Computed values

GGA-PBE run on AsCoRh(010) surface in Pnma, slab thickness = 7.6 Å finished: total magnetic moment per atom = 0.25 μ_B/atom
GGA-PBEsol run on Ca4O3Se in Pm-3m finished: formation energy from the elements = -2.43 eV per atom
r2SCAN+D3(BJ) run on In5AlSb6 in Cm, Cd substituting for In (site 1 of 5), 20% Cd finished: theoretical largest energy gap near the Fermi level = 0.363 eV, theoretical E_LUMO − E_HOMO = 0.000 eV
GGA-PBEsol run on CHfN2Zr2(10-10) surface in P-3m1, slab thickness = 5.6 Å finished: vacuum work function = 3.60 eV
HSE06@PBE run on 2H-CSi(10-10) surface, 13.4-Å-thick slab passivated with hydrogen finished: theoretical band-gap energy = 3.60 eV; vs experiment: bulk CSi (2H, P63mc): band gap = 3.2 eV
PET-OMAD-S (machine-learned potential) run on Al2InSb3 in Imm2 finished: atomic volume = 30.8 Å3/atom
HSE run on CdCl6Hf in R3 finished: theoretical band-gap energy = 5.04 eV
DFT-LDA run on HgS3Se3Zn5 in P3m1, substitutional Al on the Zn site (Al_Zn) (site 1 of 5), 1 of 15 replaced (remark: doubtful: it includes the strain energy of another functional's geometry) finished: substitution energy = 0.53 eV
PET-MAD-S 1.6 (machine-learned potential) run on AuAg9InBi in Amm2 (remark: doubtful: the cell and its end members may not have kept one structure) finished: mixing energy relative to AuAg9In2 and AuAg9Bi2 in the Cmmm structure = 2.350 meV per atom
PET-OMAD-S (machine-learned potential) run on Ti3Nb2N5 in I4/mmm finished: shear modulus (VRH average) = 150.1 GPa, VRH Young's modulus = 381.9 GPa, single-crystal elastic constant C11 = 474.1 GPa, single-crystal elastic constant C12 = 252.4 GPa, single-crystal elastic constant C13 = 130.3 GPa, single-crystal elastic constant C33 = 544.0 GPa
PBE+D3(BJ) run on H4O3Sr in Pmc2_1 (remark: doubtful) finished: reciprocal of the direction-averaged inverse hole effective mass = 3.106 m_e
rev-vdW-DF2 run on yellow ITl finished: atomic volume = 39.1 Å3/atom; vs experiment: volume = 38.86 Å³/atom (diffraction)
HSE run on SrCl2, (010) film, about 13 Å thick, with F for the outermost Cl finished: theoretical band-gap energy = 6.31 eV
GGA-PBE run on FeCoNi in I4mm, (100) surface, 3.7 Å film finished: total magnetic moment per atom = 1.83 μ_B/atom
GLLB-SC run on CdMgTe3Zn in P3m1 finished: electron effective mass m* = 0.12 m_e
GGA-PBE run on CGeSi2 in P-4m2 (remark: doubtful: it includes the strain energy of another functional's geometry) finished: mixing energy relative to SiGe and SiC in the F-43m structure = 448.7 meV per atom
GGA-PBEsol run on hexagonal La2O3(11-20) surface in P-3m1, slab thickness = 5.9 Å finished: electron affinity = 1.30 eV; vs experiment: La2O3 (P-3m1): electron affinity = 1.9 eV
PBE+D3(BJ) run on ordered W0.5Mo0.5Se2 in Pmma, substitutional S on the Se site (S_Se) (next to 2 Mo and 1 W), 1 of 16 replaced finished: length of lattice vector a = 12.73 Å, b-axis lattice constant = 3.272 Å, length of lattice vector c = 5.667 Å, avg. dopant–NN distance (3 neighbors) = 2.405 Å, lattice volume change on a per-atom basis = -0.713 %
GGA-PBE run on ordered InP0.8As0.2(100) surface in Imm2, slab thickness = 8.5 Å finished: surface energy γ = 0.55 J m⁻²
HSE06@PBE run on ClCsO3(100) surface in Pmn2_1, slab thickness = 6.6 Å finished: electron affinity = 0.88 eV
GGA-PBEsol run on cubic HgTe(110) surface in F-43m, slab thickness = 9.3 Å finished: ⟨dNN⟩ = 2.759 Å, film thickness (nucleus to nucleus) = 7.400 Å, separation of the closest pair of atoms = 2.753 Å
r2SCAN+rVV10 run on GeC7 in P-43m, Sn substituting for Ge, 1 in 8 (remark: doubtful: it includes the strain energy of another functional's geometry) finished: substitution energy = 5.23 eV
GGA-PBEsol run on GeSi3 in P3m1, (11-20) surface, 5.8 Å film, hydrogen-capped finished: surface energy referenced to the bulk and molecular H2 = 0.219 J m⁻²
PBE+D3 run on alpha-ThSi2-type Si2Sr(110) surface, slab thickness = 4.7 Å (remark: doubtful: it includes the strain energy of another functional's geometry) finished: surface energy γ = 0.80 J m⁻²